First-principles data

Task: estimate the PET-OMat-S (machine-learned potential) result for GaBO3 in R-3c, rhombohedral (lattice parameters set to LuBO3 values).
Answer: C11 -78.92 GPa, C12 254.3 GPa, C13 -21.22 GPa, C33 93.95 GPa and C44 -22.56 GPa

Task: estimate the PBEsol result for CsCl-type RuSc (-1% biaxial strain parallel to (001)).
Answer: crystallographic density Dx 7.724 g/cm³, ⟨dNN⟩ 2.732 Å, smallest first-neighbour distance of scandium 2.732 Å, longest Sc–neighbour distance in the first coordination sphere 2.732 Å and lattice strain perpendicular to the (001) planes 0.857 %
When unstrained RuSc (B2, Pm-3m) is measured, the density is 7.4 g/cm³.

Q: What does PBEsol give for half-Heusler NiLuSb in F-43m, cubic (remark: without LO-TO splitting)?
A: The maximum zone-center phonon frequency (no LO-TO splitting) is 196 1/cm.

Q: What does PET-OMat-S (machine-learned potential) give for MgZnO2 in P4/mmm (+2.4% biaxial strain in the (001) plane)?
A: The strain energy Es is 7.662 meV per atom and the average in-plane stress (tensile positive) is 4.890 GPa.

Task: estimate the GW (G0W0 from PBE) result for wurtzite LiI.
Answer: computed direct band gap 6.362 eV
Measurements on LiI (P63mc) find an optical gap of 6.12 eV (film, exciton spectrum).

Task: estimate the PBE result for Hg2MgTe3 in I-4m2, tetragonal.
Answer: V/N 35.9 Å^3/atom

Q: What does PBEsol give for In3La in Pm-3m, cubic (uniaxial ε_[110] = +4.5%, ε⊥ = 0)?
A: The ⟨dNN⟩ is 3.327 Å, the smallest first-neighbour distance of indium is 3.327 Å and the longest In–neighbour distance in the first coordination sphere is 3.477 Å.

Task: estimate the PBEsol result for hcp Sc in P63/mmc.
Answer: V/N 23.7 Å^3/atom
When it is measured, the volume is 24.97 Å³/atom (diffraction).